First-principles data

DFT (r2SCAN) run on iron manganese oxide FeMnO3 (P2_1/m), at 4 GPa finished: net magnetization = 1.40 μB per atom
DFT (r2SCAN) run on magnesium copper zinc oxide MgCuZn4O6 (P3) finished: largest local magnetic moment (spin contribution) = 0.672 μ_B
r²SCAN+D3(BJ) run on HfTa2S2Se4 (P3m1), +3% biaxial strain in the (0001) plane finished: cell length a = 3.575 Å, lattice constant c = 19.49 Å, mass density = 7.086 g cm⁻³, average nearest-neighbour interatomic distance = 2.608 Å, shortest S–neighbor distance in the first coordination shell = 2.573 Å, longest S–X distance (X = first-shell neighbor) = 2.574 Å
BEEF-vdW run on PdS (palladium sulfide) (P6_3/mmc) finished: computed bandgap energy = 0.00 eV; vs experimental value: PdS (P42/m): band gap = 1.6 eV
rev-vdW-DF2 run on Al3B3N4P2 (P3m1) finished: cell volume per atom = 10.6 Å³ per atom
DFT (r2SCAN) run on thallium manganese tin fluoride Tl4MnSnF12 (R-3m), -1% biaxial strain in the (0001) plane finished: lattice strain perpendicular to the (0001) planes = 1.159 %
PET-MAD-S 1.6 (machine-learned potential) run on Cs2SnCl6 (cesium hexachlorostannate) (I4/mmm), started as P4/mnc finished: total-energy difference E − E_Fm-3m = 0.02 meV/atom
HSE06+D3(BJ) run on C6H4S4 (P-1), at 1 GPa (remark: without LO-TO splitting) finished: ω_max(Γ) = 3261 1/cm
rev-vdW-DF2 run on TaSiC2 (P3m1) finished: density of states within about 0.4 eV of the Fermi energy = 0.325 states/eV per atom
DFT (PBEsol) run on Ag2CdSiS2Se2 (C2) (remark: without LO-TO splitting) finished: ω_max(Γ) = 486 1/cm
DFT (PBEsol) run on titanium molybdenum tantalum oxide TiMoTaO6 (P-31c), -1.5% uniaxial strain along [11-20] finished: largest local magnetic moment (spin contribution) = 2.066 μ_B, strain energy Es = 2.135 meV/atom, tension-positive uniaxial stress = -3.891 GPa
HSE06+D3 run on C9H7N5 (P-1), at 3 GPa finished: cell length a = 5.469 Å, cell length b = 6.762 Å, lattice constant c = 10.78 Å, mass density = 1.662 g cm⁻³, average nearest-neighbour interatomic distance = 1.160 Å, shortest H–neighbor distance in the first coordination shell = 1.077 Å
PBEsol+SOC run on L10 iron platinum (P4/mmm) finished: net magnetization = 1.59 μB per atom; vs experimental value: net moment = 1.7 μB/atom
HSE06+D3(BJ) run on hafnium vanadium bromide HfVBr6 (P-31m), spins parallel finished: computed bandgap energy = 2.00 eV
DFT-LDA run on Ge5Te6 (R-3m) finished: density of states within about 0.4 eV of the Fermi energy = 0.509 states/eV per atom
DFT (PBEsol) run on tin titanium oxide SnTiO3 (I4/m) finished: CBM effective mass = 0.90 mₑ
DFT (PBEsol) run on rubidium indium bismuth bromide Rb2InBiBr6 (Fm-3m), on the lattice of Rb2InBiI6 finished: optical transition energy (median) = 3.808 eV
SCAN run on barium palladium germanide BaPd3Ge (I4mm) (remark: doubtful: it includes the strain energy of another functional's geometry) finished: formation energy per atom = -0.69 eV/atom
DFT (PBEsol) run on intermetallic CoNi4Ag3 (P4mm), -1.5% biaxial strain in the (100) plane finished: lattice constant c = 7.160 Å, mass density = 10.16 g cm⁻³, average nearest-neighbour interatomic distance = 2.465 Å, shortest Ag–neighbor distance in the first coordination shell = 2.554 Å, longest Ag–X distance (X = first-shell neighbor) = 2.859 Å, lattice strain perpendicular to the (100) planes = 1.857 %
hybrid DFT (HSE06) run on intermetallic LaAuZn (Pnma), on the lattice of CaAuZn finished: computed bandgap energy = 0.00 eV
hybrid DFT (HSE06) run on MgAg2SiSe4 (I-42m) finished: formation energy per atom = -0.63 eV/atom
vdW-DF2 run on beryllium mercury sulfide BeHg3S4 (P-43m) finished: longitudinal sound velocity vl (polycrystalline) = 3.476 km s⁻¹, shear sound speed (polycrystalline) = 1.743 km s⁻¹, elastic Debye temperature θD = 198.7 K
DFT (r2SCAN) run on HgGeZn2Te4 (C2/m) finished: mass density = 7.459 g cm⁻³, average nearest-neighbour interatomic distance = 2.851 Å, cell length a = 13.84 Å, cell length b = 4.144 Å, lattice constant c = 7.215 Å, lattice parameter β (conventional cell) = 100.2 deg
DFT (r2SCAN) run on intermetallic Sc4Co2Sn5 (C2/m), on the lattice of Y4Co2Sn5 finished: density of states within about 0.4 eV of the Fermi energy = 0.627 states/eV per atom
DFT (PBEsol) run on MnB2 (manganese diboride) (P6/mmm), +1.2% uniaxial strain along [0001] finished: computed bandgap energy = 0.00 eV; vs experimental value: unstrained MnB2 (P6/mmm): band gap = 0 eV (a metal, no gap)
DFT (PBEsol) run on intermetallic TaMoMn (Imma) finished: net magnetization = 0.38 μB per atom
DFT (r2SCAN) run on intermetallic TiBi2 (Pnma) finished: cell volume per atom = 24.8 Å³ per atom
DFT (PBEsol) run on intermetallic Ru3PtAl4 (R-3m), -1.5% biaxial strain in the (0001) plane finished: density of states within about 0.2 eV of the Fermi energy = 0.381 states/eV per atom, strain energy Es = 8.451 meV/atom, average in-plane normal stress (+ tensile, − compressive) = -6.814 GPa
DFT (PBEsol) run on intermetallic Fe7Ni (Pmmm) finished: cell volume per atom = 11.0 Å³ per atom
DFT (r2SCAN) run on CuBr2 (copper(II) bromide) (Pa-3) (remark: doubtful) finished: net magnetization = 0.33 μB per atom
DFT (r2SCAN) run on Cu2HgSnSSe3 (Cm), -1.5% uniaxial strain along [001] finished: strain energy Es = 1.076 meV/atom, tension-positive uniaxial stress = -0.903 GPa
DFT (PBEsol) run on CsBi4Te6 (cesium bismuth telluride) (C2/m), +2% biaxial strain in the (100) plane finished: CBM effective mass = 0.17 mₑ